Simulation summary

[G₀W₀@r²SCAN] AlN (aluminium nitride) (Fm3̄m): calculated spin-orbit-corrected G0W0 minimum direct gap = 8.05 eV, calculated G₀W₀+SOC gap difference E_g(direct) − E_g(fundamental) = 1.13 eV
[DFT-r2SCAN] ZnH₂ (zinc dihydride) (P4₂/mnm), (301) facet (remark: perhaps lowered by a distortion): surface formation energy = 0.29 J m-2
[DD-r²SCANH with spin-orbit coupling] Ag2 Ge1 O4 Ra1 (I222): difference between the lowest direct and fundamental band gaps (E_dir − E_g) in DD-r2SCANH = 1.11 eV
[DFT-PBEsol] Ga2 Hf1 Mg1(100) (P4/mmm): surface formation energy = 1.26 J m-2
[DFT-HSE06] rhombohedral samarium oxide fluoride (remark: 4f levels left out): calculated energy band gap = 6.24 eV
[DFT-HSE06] Ge3 La4 (I4̄3d): volumetric mass density = 6.18 g cm⁻³, formation energy ΔE_cp relative to the most competing phases = -45 meV per atom
[DFT-r2SCAN] α-dimagnesium silicate(100): surface formation energy = 1.20 J m-2
[r²SCAN+rVV10] Sb2 Se1 Te2 (P3̄m1), temperature: 300: lattice thermal conductivity along the most conductive direction at room temperature (dispersion-corrected r2SCAN) = 2.7 W/m-K, lattice contribution to the thermal conductivity at room temperature (directional average, single isotope per element, r2SCAN + BTE) = 2.04 W/m-K, Γ_4ph/Γ_total of heat-carrying phonons at room temperature (r2SCAN, BTE) = 9.2 %, κ-weighted median phonon MFP (r2SCAN, BTE, 300 K) = 25.4 nm, aa component of the lattice thermal conductivity tensor at room temperature (BTE with r2SCAN force constants) = 2.73 W/m-K, phonon thermal conductivity along b at room temperature from r²SCAN Boltzmann transport calculations = 2.73 W/m-K
[Boltzmann equation in PET-MAD, on a structure that the potential relaxed and DFT didn't] Ag2 Cd1 S4 Sn1 (I4̄), temperature: 300: mean lattice thermal conductivity κ_L at room temperature (BTE, machine learning potential) = 0.57 W/m-K, highest principal lattice thermal conductivity at room temperature from the Peierls–Boltzmann equation with a machine-learned force field = 0.59 W/m-K, smallest eigenvalue of κ_lat (ML potential, phonon BTE, T = 300 K) = 0.52 W/m-K, lattice thermal conductivity anisotropy ratio κ_max/κ_min at room temperature (BTE, machine-learned potential) = 1.12, isotopically pure mean κ_L at room temperature (MLIP, BTE) = 0.57 W/m-K, average phonon broadening relative to mode frequency at room temperature from the BTE with a machine-learning force field = 5.92 %
[DFT-r2SCAN] Al1 Ca2 O6 Sb1(111) (P2₁/c) (remark: may be polar): surface formation energy = 1.78 J m-2
[DFT-r2SCAN] C1 Mg8 N4 O7 Ta1 Ti3 (P3m1): lowest plasma energy ħω_p over all polarisations = 0.00 eV, second-largest principal plasma energy ħω_p as a fraction of the largest = 1, flat-surface absorptance averaged over the solar spectrum = 57 %, luminous transmittance in daylight (200 nm film) = 8 %, Q_LSP (−ε′/ε″) at 555 nm = 0.00, reflectance at 555 nm = 9 %
[DFT-r2SCAN] Be1 Mg1 Se2 (I4̄2d): E_form = -1.16 eV atom⁻¹
[DFT-r2SCAN] Al8 Ga1 K3 (I4̄m2): total magnetic moment per atom = 0.00 μ_B/atom
[DFT-r2SCAN] O12 Ta4 Tl3 (R3̄m): rigidity modulus = 69 GPa, E = 176 GPa
[Boltzmann equation in PET-MAD, on a structure that the potential relaxed and DFT didn't, with Sb's mass set to 92.9] Nb1 O5 Sb1 (Cc), temperature: 300, mass of: Sb, mass: 92.9: average lattice thermal conductivity at room temperature from the Boltzmann transport equation (machine-learned potential, mass of one element changed) = 12.08 W/m-K, largest eigenvalue of the κ_l tensor at room temperature (Peierls–Boltzmann equation, machine-learned force field, mass of one species rescaled) = 15.24 W/m-K, lattice thermal conductivity along the least conductive direction at room temperature (BTE, machine-learned potential, atomic mass of one element changed) = 8.47 W/m-K, κ_L,max/κ_L,min at room temperature with the mass of one element altered (MLIP, BTE) = 1.80, average κ_L at room temperature without isotope scattering (MLIP, BTE, one element's mass altered) = 12.10 W/m-K, MLIP-BTE average phonon linewidth normalized by frequency at room temperature with mass substitution on one element = 1.40 %
[DFT-r2SCAN] Ba2 C7 N2 (P3̄m1): E_form = -0.41 eV atom⁻¹
[Eliashberg theory (on r²SCAN's linear response, with PBEsol's spin-orbit correction)] Nb2 Sn1 Ta1 (P4₂/mmc), spin-orbit: if heavy: superconducting critical temperature T_c from the isotropic Eliashberg equations = 14.1 K, superconducting transition temperature from anisotropic Eliashberg theory in r2SCAN, including any correction for spin-orbit coupling = 14.7 K, electron-phonon mass enhancement parameter λ = 1.35, logarithmic average phonon frequency ω_log in r2SCAN, including any spin-orbit correction = 12.5 meV, electronic heat capacity coefficient calculated with r2SCAN, after any correction for spin-orbit interaction = 24.90 mJ/(mol K²), clean-limit London penetration depth (r2SCAN, with any spin-orbit correction) = 92 nm; vs experiment: Nb2 Sn1 Ta1 (Pm-3n): superconducting temperature 16.4 K
[r²SCAN+rVV10] Ge1 Ir1 Nb1 (Pnma): volumetric mass density = 12.81 g cm⁻³, cohesive energy = 6.74 eV atom⁻¹, electronic DOS g(E_F) = 0.195 per eV per atom
[rev-vdW-DF2] As₂S₃ (arsenious sulfide) (P6₃): E_form = -0.14 eV atom⁻¹; vs experiment: As2S3 (α, orpiment, P21/c): formation enthalpy -85.8 kJ/mol, or -0.178 eV/atom (298.15 K)
[r²SCAN+rVV10] In2 Se2 Te1 (I4₁md): rigidity modulus = 12 GPa, E = 29 GPa
[DFT-r2SCAN] Ni1 Rh2 Y3(102) (Pnma), spin-unpolarized: workfunction = 3.33 eV
[DFT-r2SCAN] Gd₂O₃ (gadolinium sesquioxide) (C2/m) (remark: without LO-TO splitting): highest phonon wavenumber at q = 0 (without LO–TO splitting) = 600 cm^-1; vs experiment: Gd2O3 (Ia-3): highest zone-centre phonon 569 cm⁻¹ (powder, Raman)
[DFT-r2SCAN] Li2CdZnIn2As2P2 (Fmm2): calculated E_g^dir = 0.49 eV
[DFT-r2SCAN] N2 Y1 Zr1 (Fd3̄m): E_form = -1.97 eV atom⁻¹
[Boltzmann equation in r²SCAN+U] BaCu2GeO4 (I41/acd), temperature: 300: directionally averaged κ_L at room temperature (BTE, r2SCAN+U) = 1.52 W/m-K, lowest directional κ_L at room temperature (r2SCAN+U, phonon BTE) = 1.27 W/m-K, κ_lat anisotropy ratio (max/min) at room temperature from BTE calculations using r2SCAN with a Hubbard U correction = 1.61, mean phonon Γ/ω (r2SCAN+U, 300 K) = 4.4 %, relative coherence contribution to the lattice thermal conductivity at room temperature (r2SCAN+U) = 31 %
[DFT-r2SCAN] B6 Mg4 O12 S1(411) (I4̄3m) (remark: may be polar): surface formation energy = 1.36 J m-2
[phonons at Γ and the response to a field (r²SCAN+rVV10)] Ba1 C2 Ni1 (P4₁), temperature: 600, bands: hse06, carriers: holes, doping: 19: static dielectric constant used in AMSET = 15.7, effective PO phonon energy ħω_PO = 25 meV
[strained cells' stresses (r²SCAN+U)] Cu1 La3 O6 (P2/m): P-wave modulus (AMSET input) = 199 GPa
[DFT-r2SCAN] Hf1 N4 Ta1 Ti2 (P4/mmm): total magnetic moment per atom = 0.00 μ_B/atom
[DFT-r2SCAN] Ba3 Hf4 O21 Ta4 (Cmcm): V/N = 14.2 Å3/atom
[r²SCANh, of the electrons alone, at long wavelengths] Au3 Ga4 Rb1 S8 (Pbam): index of refraction (n) = 2.214, birefringence = 0.436
[r²SCAN+U] 2H-copper scandium oxide, temperature: 300: maximum directional κ_L at room temperature from the r2SCAN+U phonon Boltzmann transport equation = 37.13 W/m-K, average κ_L at room temperature without isotope scattering (r2SCAN+U, phonon BTE) = 27.66 W/m-K, r2SCAN+U BTE 4ph share of heat-carrying phonon scattering at room temperature = 11.8 %, MFP above which phonons contribute half of κ_L at room temperature from the Boltzmann transport equation with r²SCAN+U = 94.0 nm, c-axis lattice thermal conductivity at room temperature from the Boltzmann transport equation with r2SCAN+U = 37.13 W/m-K